DFT results

crystal & space group & functional & remark & result & expt. \\
\hline
BaRhIn6 & P4/mmm & r²SCAN & - & reflectivity for light of wavelength 450 nm 60 %; reflectivity for light of wavelength 550 nm 58 %; reflectivity for light of wavelength 633 nm 57 %; reflectivity for light of wavelength 650 nm 57 % & - \\
Y2CoCuAl4 & Amm2 & r²SCAN & - & unscreened plasma frequency 3.58 eV; √⟨v_F²⟩ 4.61 ×10⁵ m/s; ρ·λ 19.3 ×10⁻¹⁶ Ω m²; smallest intraband plasma frequency 2.50 eV; largest intraband plasma frequency 4.58 eV; ρ0λ along the best axis 11.9 ×10⁻¹⁶ Ω m² & - \\
Na3ZnIn3Cl8 & R-3m & r²SCAN & - & bandgap (r2SCAN, SOC not included) 2.58 eV & - \\
low-temperature covellite (CuS) & - & r²SCAN & - & unscreened plasma frequency 3.41 eV; √⟨v_F²⟩ 5.17 ×10⁵ m/s; ρ·λ 22.0 ×10⁻¹⁶ Ω m²; smallest intraband plasma frequency 1.34 eV; largest intraband plasma frequency 4.08 eV; ρ0λ along the best axis 15.5 ×10⁻¹⁶ Ω m² & CuS (P63/mmc): plasma energy 4.5 eV (nanostructure, Drude fit) \\
PdCu2Zn6 & P-62m & r²SCAN & - & reflectivity for light of wavelength 450 nm 61 %; reflectivity for light of wavelength 550 nm 59 %; reflectivity for light of wavelength 633 nm 74 %; reflectivity for light of wavelength 650 nm 75 % & - \\
Y2Ir5InB2 & P4/mbm & r²SCAN & - & reflectivity for light of wavelength 450 nm 49 %; reflectivity for light of wavelength 550 nm 51 %; reflectivity for light of wavelength 633 nm 51 %; reflectivity for light of wavelength 650 nm 52 % & - \\
Ta4Nb3W & P4/mmm & r²SCAN & - & ΔHf -0.02 eV atom⁻¹ & - \\
Ca2ScPt4Ge3 & P-4m2 & r²SCAN & - & mean net atomic charge of Ca from Bader analysis 1.44 e; mean net atomic charge of Sc from Bader analysis 1.58 e; mean net atomic charge of Pt from Bader analysis -1.19 e; mean net atomic charge of Ge from Bader analysis 0.10 e & - \\
KPbPmBr6 & P-31c & r2SCAN+rVV10 & 4f levels left out & E_hull 50 meV atom⁻¹; mass density 4.28 g/cc; E_form (SOC) -1.699 eV atom⁻¹ & - \\
C13H10O4S2 & P2_1/m & r2SCAN with spin–orbit coupling & - & electronic band gap at the r2SCAN+SOC level 2.43 eV & - \\
Ti4HgGaN2 & P-6m2 & r²SCAN & - & gallium electric field gradient (Vzz) -15.7 ×10²¹ V/m²; quadrupole asymmetry parameter for gallium 0.00; magnitude of the Ga quadrupole coupling constant 64.8 MHz; highest NQR transition frequency for Ga 32.4 MHz; nitrogen electric field gradient (Vzz) -0.05 ×10²¹ V/m²; quadrupole asymmetry parameter for nitrogen 0.00 & - \\
K2LiGa3F12 & R-3m & r²SCAN & - & ΔHf -3.00 eV atom⁻¹ & - \\
HfPtSi2 & Cmcm & r²SCAN & - & Fermi-level density of states 0.15 per eV per atom & - \\
CaLa5Ga3 & P6_3/mcm & r²SCAN & - & real part of the relative permittivity at 633 nm -5.0; imaginary part of the dielectric constant at a wavelength of 633 nm 26 & - \\
TiW3 & P4/mmm & r²SCAN & - & ε2 at 0.5 eV excluding the intraband (Drude) term 55; ε2 at 0.75 eV excluding the intraband (Drude) term 35; ε2 at 1 eV excluding the intraband (Drude) term 25; ε2 at 1.25 eV excluding the intraband (Drude) term 23; ε2 at 1.5 eV excluding the intraband (Drude) term 23; ε2 at 2 eV excluding the intraband (Drude) term 24 & - \\
Cr2CoNi9 & P4/mmm & r²SCAN & - & nearest-neighbour bond length d(Co–Ni) 2.46 Å; minimum Ni–Ni interatomic distance 2.46 Å; nearest-neighbour bond length d(Cr–Ni) 2.49 Å & - \\